DFT results

Task: estimate the rSCAN result for hexagonal Mo1 N2 Ta1 (P63/mmc).
Answer: formation energy -0.82 eV per atom

Task: estimate the MACE-MPA-0 (machine-learned potential) result for tetragonal Co1 Pt1 Sn4 (P4/mmm).
Answer: formation energy -0.28 eV per atom

Q: What does r2SCAN+D3(BJ) give for rhombohedral Mg1 Sb2 Sn1 (R3m) (constrained to the MgSnBi2 lattice) (remark: doubtful)?
A: The density of states within about 0.2 eV of the Fermi level is 0.133 states/eV per atom.

Q: What does revPBE give for monoclinic Mn1 S2 Se2 Ti2 (C2/m) (remark: doubtful: it includes the strain energy of another functional's geometry)?
A: The formation energy is -1.06 eV per atom.

Task: estimate the CHGNet 0.3.0+D3(BJ) (machine-learned potential) result for monoclinic O8 Si3 Sn1 (C2) (remark: without LO-TO splitting).
Answer: highest zone-center phonon 1061 cm⁻¹

Q: What does SCAN give for TaTi3Si4 (Pmmm) (+1.6% uniaxial strain along [100], other dimensions held)?
A: The density of states within about 0.2 eV of the Fermi level is 0.540 states/eV per atom.

Q: What does LDA give for orthorhombic O4 P1 V1 (Cmmm) (remark: not the ground state)?
A: The formation energy is -2.53 eV per atom.

Task: estimate the optB88-vdW result for Mg4STe3 (P-4m2) (+0.75% biaxial strain in the (001) plane).
Answer: energy relative to the unstrained cell 0.443 meV/atom and mean in-plane stress, positive in tension 0.282 GPa

Task: estimate the r2SCAN result for cubic zirconium(IV) sulfide (Fm-3m).
Answer: formation energy -1.53 eV per atom
As measured, ZrS2 (P-3m1) has a formation enthalpy of -135.3 kcal/mol (298 K).

Q: What does GFN1-xTB (tight binding) give for monoclinic Al1 Ga3 In1 N5 (Cm) (+2% [100] uniaxial strain)?
A: The energy relative to the unstrained cell is 2.379 meV/atom and the uniaxial stress, positive in tension is 2.799 GPa.

Q: What does r2SCAN give for NaCl-type cadmium(II) telluride?
A: The volume is 28.3 Å³ per atom.
Experimentally, CdTe (F-43m) has a volume of 34.01 Å³/atom (diffraction).

Q: What does vdW-DF-cx give for orthorhombic Ba2 Br2 O1 (Ibam) (constrained to the Ba2OI2 lattice)?
A: The lowest optical phonon at the zone centre (negative if imaginary) is 36.69 cm⁻¹.

Task: estimate the PBEsol result for rhombohedral Li2 S6 Sn1 W1 (R3).
Answer: hole mass (harmonic mean over directions) 0.424 m_e

Task: estimate the SevenNet-0 (machine-learned potential) result for tetragonal Ag1 F6 Li2 (P-421m) (remark: without LO-TO splitting).
Answer: highest zone-center phonon 474 cm⁻¹

Q: What does LDA give for CoNi3Ge4 (Pm) (-3% uniaxial strain along [001], other dimensions held)?
A: The calculated band gap is 0.00 eV.

Q: What does r2SCAN give for hexagonal Cr1 Li6 Na2 O6 (P63cm)?
A: The magnetic moment is 0.13 μB per atom.

Q: What does r2SCAN+D3(BJ) give for trigonal Pt1 S2 Se2 Zr1 (P3m1)?
A: The density is 6.407 g/cm³, the mean distance to the nearest neighbour is 2.521 Å, the lattice constant a is 3.668 Å, the lattice constant c is 11.30 Å and the mean distance from the Zr site to its 6 nearest neighbours is 2.615 Å.

Task: estimate the GFN1-xTB (tight binding) result for trigonal Ge1 Si3 (P3m1) (-1.2% equibiaxial strain in (0001)).
Answer: energy relative to the unstrained cell 3.673 meV/atom and mean in-plane stress, positive in tension -2.227 GPa

Q: What does LDA give for orthorhombic Al2 As5 Ga2 In1 (Imm2) (remark: doubtful: the gap is so narrow that the bands may be inverted)?
A: The hole mass (harmonic mean over directions) is 0.326 m_e.

Q: What does PET-OMat-S (machine-learned potential) give for monoclinic Al2 Ga2 N3 Sb1 (Pm)?
A: The bulk modulus is 97 GPa.

Q: What does SCAN give for CdMg4O5 (I-4m2) (-1.6% biaxial strain in the (001) plane)?
A: The volume is 12.4 Å³ per atom.

Task: estimate the PBEsol result for Si2GeSn (R3m) (-1.5% uniaxial strain along [11-20], other dimensions held).
Answer: density of states within about 0.2 eV of the Fermi level 0.075 states/eV per atom, energy relative to the unstrained cell 2.167 meV/atom and uniaxial stress, positive in tension -1.828 GPa

Q: What does PET-OMAD-S (machine-learned potential) give for tetragonal Al4 Cu1 Rh1 (I422) (+1% [001] uniaxial strain)?
A: The energy relative to the unstrained cell is 0.596 meV/atom and the uniaxial stress, positive in tension is 1.251 GPa.

Q: What does PET-OMat-S (machine-learned potential) give for monoclinic Ni2 Pd1 Pt1 Si4 (Pm) (+1.2% equibiaxial strain in (100))?
A: The volume is 13.8 Å³ per atom.